## OH-covered a-SiO2 with 4.1 OH nm⁻², reaction O-H* + Si(OMe)4 → O-Si(OMe)3* + MeOH (first ligand exchange), surface supercell of 1.45 nm²
RPBE//r²SCAN+rVV10 results
remark: not checked against measurements; one patch of a glass that a learned potential made
adsorption energy before reaction (negative if bound): -0.13 eV
energy of the separated products relative to the separated reactants: 0.05 eV
E_rxn at the most stable site found (separated products vs. separated reactants): -0.18 eV
energy change from separated reactants to products still adsorbed on the surface: 0.13 eV
energy of desorption of the gaseous product: -0.08 eV

## CaTiO3 (perovskite, 8 f.u. cell, 4 La in place of Ca, 4 Al in place of Ti), SQS, no configurational averaging, zero stress, space group: P1
LDA results
remark: not checked against measurements
calculated band gap: 2.50 eV

## orthorhombic Al6Re in Cmcm, no. 63, Al–Re vacancy pair
r²SCAN results
remark: not checked against measurements; a lower path may exist; may depend on the cell's size; uses lower magnetic states in which it wasn't relaxed
pressure derivative of the migration enthalpy, ∂Hm/∂p, for hops along b: 1.1 Å³
effective attempt frequency ν* from the Vineyard formula, b direction: 360 THz
unstable-mode frequency (magnitude) at the saddle point for diffusion along the b axis: 3.0 THz

## a-Al2O3 with 7.2 F/nm², reaction Al* + 3 F* + SiI4(g) → Al vacancy + AlF2I(g) + SiFI3(g) at a top Al atom (originally bonded to 2 O and 2 F), cell area 1.11 nm²
r²SCAN+rVV10 results
remark: this method missed its lab check on which materials etch; one patch of a glass that a learned potential made; the surface is metastable, as it has a lower form
overall reaction energy, normalized per atom removed: 3.07 eV

## am-InGaZnO4, Zn atom (with a share of the trapped electrons; neighbours O at 2.03, 2.04, 2.09 and 2.26 Å; nearest metal In at 2.64 Å; 1.91 Å from the defect) at an O vacancy (charge 0; the missing O was bonded to 1 In, 1 Ga and 2 Zn; nearest metals In at 1.7 Å, Zn at 1.9 Å, Zn at 2.1 Å, Ga at 2.6 Å and In at 3.3 Å)
LAK ΔSCF on r²SCAN geometries results
remark: not checked against measurements; a learned potential made the glass
XPS chemical shift ΔEb of the Zn 2p level relative to its mean in the defect-free film: -0.22 eV

## the reaction Al(N(CH3)2)2(Me-amd)* → Al(N(CH3)2)(Me-amd)* + N(CH3)2* on Al-terminated RuAl(100), Me-amd: N,N'-dimethylacetamidinate
RPBE//rev-vdW-DF2 results
forward barrier Ea,fwd, referenced to the adsorbed reactant: 0.81 eV
saddle-point energy with respect to the gaseous reactant: 0.15 eV

## isolated neutral Kr–Bi atom pair, lowest state found, E(AB) − E(A) − E(B)
scalar-relativistic PBE0 results
remark: not checked against measurements
two-body interaction energy at 0.35 Å separation: 10190.7 eV
two-body interaction energy at 0.4 Å separation: 7043.5 eV
two-body interaction energy at 0.45 Å separation: 4959.9 eV
two-body interaction energy at 0.5 Å separation: 3544.6 eV
two-body interaction energy at 0.6 Å separation: 1940.8 eV
two-body interaction energy at 0.7 Å separation: 1146.0 eV

## monoclinic HfO2, Mn_Hf defect, minimum-energy configuration at every charge state
DD-r²SCAN results
remark: not checked against measurements
acceptor ionization energy (-1/0): 2.29 eV
shift per unit pressure of the (0/-1) defect level measured from the valence band edge, ET − EV: 35 meV/GPa
pressure coefficient of EC − ε(0/-1): -27 meV/GPa

## Zn(hfac) adsorbed on Ir(111), hfac: hexafluoroacetylacetonate
rev-vdW-DF2 results
shortest Zn-Ir distance (adsorbate Zn, surface Ir): 2.55 Å
shortest O-Ir distance (adsorbate O, surface Ir): 2.09 Å
shortest C-Ir distance (adsorbate C, surface Ir): 2.16 Å
maximum Zn-O bond length within the adsorbate: 2.23 Å
maximum O-C bond length within the adsorbate: 1.40 Å
largest C-C bond length inside the adsorbate: 1.55 Å

## AlN(10-10), with one NH2 on each top Al and one H on each top N, band of the C-H stretch of CH2 bonded to C and N (the 3rd highest in wavenumber of 3 such; 4 modes per cell) at the reacting site after the step N-H* + Hf(NEtMe)4 → N-Hf(NEtMe)3* + HNEtMe, 0.9 nm² cell
r²SCAN+rVV10 results
remark: noisy force constants; the product may have lower forms
harmonic wave number of the lowest-energy mode in the band: 2857 cm⁻¹
ω_harm (highest mode of the band): 2933 cm⁻¹
ω_harm for an E-field along the surface normal: 2908 cm⁻¹
harmonic vibrational wavenumber for polarisation in the surface plane: 2891 cm⁻¹

## the reaction N2* → 2 N* on Cu(111)
r²SCAN+rVV10//rev-vdW-DF2 results
remark: the same calculation in rev-vdW-DF2 missed its lab check
forward barrier Ea,fwd, referenced to the adsorbed reactant: 3.63 eV
saddle-point energy with respect to the gaseous reactant: 3.53 eV

## one absorbed water molecule (undissociated or split into a hydroxyl pair) in an amorphous oxide with cation ratio In:Ga:Zn = 1:3:2, at a site beside a void where it rests at charge 0 as two hydroxyls, with O bonded to Zn at 2.09 Å, In at 2.27 Å, In at 2.31 Å, and O bonded to Ga at 2.00 Å, Ga at 2.05 Å
HISS results
remark: a learned potential made the glass; not checked against measurements, and a related check on crystals missed; one site in one model
energy of two hydroxyls relative to the intact molecule: 0.09 eV

## gas-phase ion-pair formation e⁻ + Al(MeCp) → Al⁺ + MeCp⁻ + e⁻
CCSD(T)//ωB97X-D3(BJ) results
remark: not checked against measurements
thermodynamic threshold (T = 0 K): 8.25 eV

## initially bare CoSi2(111), ending in a Si-Co-Si trilayer, after adsorbing 3.6 F per nm², cell area 1.10 nm²
r²SCAN+rVV10 results
remark: from a provisional projection
average Si-Co back-bond ICOHP before surface modification (bonds that stay intact, surface Si that receives 1 added F): -2.43 eV
avg. ICOHP (Si–Co back bonds, intact), after modification, surface Si bound to 1 added F: -2.21 eV

## reaction Ru(C6H6)(chd)(g) + 3 [AlH(CH3)2]2(g) → RuAl6(s) + 2 C6H6(g) + 1/2 H2(g) + 5 CH3(g) + 7 CH4(g), chd: 1,3-cyclohexadiene
ωB97M-V with measured sublimation enthalpies and rev-vdW-DF2's formation energy of the solid results
remark: this method missed its lab check
enthalpy change of the reaction at 298 K: 3.29 eV

## reactant complex of the gas-phase oxidative addition Ru(tmm)(CO)2 + N2H4 → Ru(NH2)2(tmm)(CO)2, singlet; tmm: trimethylenemethane
ωB97X-D3(BJ) results
entropy difference ΔS vs. free reactants (298 K, 1 bar): -167.0 J/(mol K)
sum of Hirshfeld atomic charges Σq over the fragment from reactant 1: -0.20 e

## cubic Ta in Im-3m, no. 229, compression ∥ [111], all other σij = 0
r²SCAN results
remark: past the first instability in r2SCAN
separation r(Ta–Ta) of the neighboring atoms pulled apart most under compression to 22% strain: 3.011 Å
separation r(Ta–Ta) of the neighboring atoms pulled apart most under compression to 24% strain: 3.024 Å
separation r(Ta–Ta) of the neighboring atoms pulled apart most under compression to 26% strain: 3.037 Å
separation r(Ta–Ta) of the neighboring atoms pulled apart most under compression to 28% strain: 3.051 Å
separation r(Ta–Ta) of the neighboring atoms pulled apart most under compression to 30% strain: 3.066 Å

## otherwise clean Si(001) 2×1 surface with one substitutional C atom dimerised with the first atom, reaction H* + H* → H2(g) (recombinative desorption) at neighbouring atoms of two dimers in one row (Si-H and Si-H), surface supercell of 2.36 nm²
transition-state theory on rev-vdW-DF2//r²SCAN+rVV10 results
remark: r2SCAN+rVV10 missed its lab check on barriers
common logarithm of the reaction rate constant over the barrier (s⁻¹) at T = 400 °C: -0.4
common logarithm of the reaction rate constant over the barrier (s⁻¹) at T = 600 °C: 2.8
common logarithm of the reaction rate constant over the barrier (s⁻¹) at T = 800 °C: 4.8
common logarithm of the reaction rate constant over the barrier (s⁻¹) at T = 1000 °C: 6.1

## diamond cubic Si in Fd-3m, interstitial Ti, charge +1, 3 unpaired electrons, no free-carrier scattering, 1e20 defects/cm³
HSE06 (partly with r²SCAN force constants) + T-matrix and Boltzmann transport results
remark: the same calculation in r2SCAN missed its lab check on dopants that give free carriers; leaves out scattering by the defect's spin or reorientation
average phonon-defect scattering rate at 1 THz due to force-constant changes only: 0.023 ns⁻¹
average phonon-defect scattering rate at 1.5 THz due to force-constant changes only: 0.13 ns⁻¹
average phonon-defect scattering rate at 2 THz due to force-constant changes only: 0.47 ns⁻¹
average phonon-defect scattering rate at 3 THz due to force-constant changes only: 4.9 ns⁻¹
average phonon-defect scattering rate at 4 THz due to force-constant changes only: 56 ns⁻¹
average phonon-defect scattering rate at 6 THz due to force-constant changes only: 140 ns⁻¹

## gaseous GaBr3
PBE0-D3(BJ) results
dipole moment μ: 0.00 D
HOMO level: -8.67 eV
calculated HOMO-LUMO energy gap: 6.29 eV
zero-point vibrational energy: 7.2 kJ/mol
S° at T = 298 K: 355 J/(mol K)
ω of the strongest IR band (harmonic): 349 cm⁻¹

## the reaction SiH3CH3* → CH3* + SiH3* on Si-terminated C49-TiSi2(021) (axes a < c < b)
RPBE//rev-vdW-DF2 results
saddle-point energy with respect to the gaseous reactant: 1.94 eV

## trigonal Nb2N in P-31m, no. 162
PBEsol on rescaled r²SCAN geometries results
E_form: -1.08 eV per atom
measured: formation enthalpy = -255.6 kJ/mol, or -0.8832 eV/atom (298.15 K, combustion bomb calorimetry)

## a-Si2N2O surface (1.7 NH2 nm⁻², 3.4 OH nm⁻², 3.4 NH nm⁻²), band of the antisymmetric N-H stretch of NH2 bonded to Si (2 modes per cell), simulation cell of 1.2 nm²
PBEsol results
remark: not checked against measurements; one small patch, and a learned potential made the glass
IR band intensity per simulation cell (electric field along the surface normal): 11 km/mol

## Mo/W(110) (single adatom)
r²SCAN+rVV10 results
shortest adatom–W bond length at the global-minimum site: 2.44 Å
perpendicular height over the clean surface's highest atom, in the most favorable site: 1.84 Å
Bader charge at the most stable site: -0.10 e
magnitude of the Hirshfeld atomic spin population N↑ − N↓ of the adatom at the minimum-energy site: 0.00 μ_B

## the reaction Rh(EtCp)* + O* → Rh* + cyclo[C(CH2CH3)(O)CHCHCHCH]* on Rh(211)
rev-vdW-DF2 results
remark: the saddle is only one stage's, and another may be higher; DFT didn't follow the whole path
Rh-C bond length in the transition state (breaking bond): 2.40 Å
r(C···O) of the newly forming bond in the transition structure: 1.44 Å
rigid-slab imaginary frequency at the first-order saddle point, given as a positive number: 60 cm⁻¹
net QTAIM charge on the adsorbate in the transition state: -0.64 e
zero-point energy correction to the forward activation energy: -0.05 eV

## wurtzite-type GaN, (0001) epitaxial film, in-plane biaxial strain -3%
LDA results
remark: the same calculation in HSE06 missed its lab check
calculated band gap: 2.18 eV

## WCl5/wz-ZnO(10-10), hydroxylated (terminal OH: 3.0 nm⁻², bridging OH: 3.0 nm⁻², H2O: 3.0 nm⁻²), molecular adsorption, coverage 0.75 nm⁻²
r²SCAN+rVV10 results
remark: a bond of the surface opens
total Bader charge summed over the adsorbate atoms, net of nuclear charge: -0.53 e
adsorption-induced vacuum level shift: 1.41 eV
absolute value of the Hirshfeld magnetic moment on the adsorbate: 1.01 μ_B

## gas-phase reaction MoO2Br2 + Si(OH)2(OSiH3)2 → MoO2(OSi(OH)(OSiH3)2)Br + HBr, second reactant: a molecular model of a geminal silanol; surface modeled: silica
ωB97X-D3(BJ) results
reacting Mo-Br bond length in reactant 1: 2.38 Å
Mayer bond order (MBO) of the reactive Mo–Br bond in the first reactant: 1.03
Mo Hirshfeld charge (first reactant): 0.83 e
H–O interatomic distance for the bond undergoing reaction in the second reactant: 0.96 Å
Mayer bond order (MBO) of the reactive H–O bond in the second reactant: 0.93

## zinc-blende AlP in F-43m, Mg on Al's site, charge -1, no free-carrier scattering, 1e20 defects/cm³
HSE06 (partly with r²SCAN force constants) + T-matrix and Boltzmann transport results
remark: the same calculation in r2SCAN missed its lab check on dopants that give free carriers
mean rate of pure mass-difference scattering of phonons by defects at 1 THz: 0.00033 ns⁻¹
mean rate of pure mass-difference scattering of phonons by defects at 1.5 THz: 0.0019 ns⁻¹
mean rate of pure mass-difference scattering of phonons by defects at 2 THz: 0.0068 ns⁻¹
mean rate of pure mass-difference scattering of phonons by defects at 3 THz: 0.059 ns⁻¹
mean rate of pure mass-difference scattering of phonons by defects at 4 THz: 0.34 ns⁻¹
mean rate of pure mass-difference scattering of phonons by defects at 6 THz: 0.73 ns⁻¹

## cubic Al in Fm-3m, no. 225, decohesion at a (111) layer of titanium atoms substituting for aluminum, Ti areal density 3.63 nm⁻², i.e. 1 per 4 in-plane primitive cells, uncharged cell, interlayer spacing 2.30 Å at the cut
r²SCAN results
decohesion stress at 0.25 Å opening without atomic relaxation: 11.6 GPa
decohesion stress at 0.45 Å opening without atomic relaxation: 14.9 GPa
decohesion stress at 0.52 Å opening without atomic relaxation: 15.2 GPa
decohesion stress at 0.65 Å opening without atomic relaxation: 14.7 GPa
decohesion stress at 0.9 Å opening without atomic relaxation: 12.2 GPa
decohesion stress at 1.4 Å opening without atomic relaxation: 7.30 GPa

## an O vacancy near the interface of amorphous SiO2 on amorphous InGaZnO4, 0.8 Å into the amorphous InGaZnO4 from interface 1
HSE06 results
remark: one site in one model; shallow levels aren't counted; a lower structure may be missing
most stable charge state over the full EF range of the a-InGaZnO4 bandgap: 2 e

## ZrCuSiAs in P4/nmm, r2SCAN structure
LAK results
(ρ₀λ)_a, constant mean free path: 25.0 ×10⁻¹⁶ Ω m²
resistivity–mean free path product for transport along c, constant-λ approximation: 64.9 ×10⁻¹⁶ Ω m²
resistivity × mean free path (constant MFP, based on direction-averaged conductivity): 31.5 ×10⁻¹⁶ Ω m²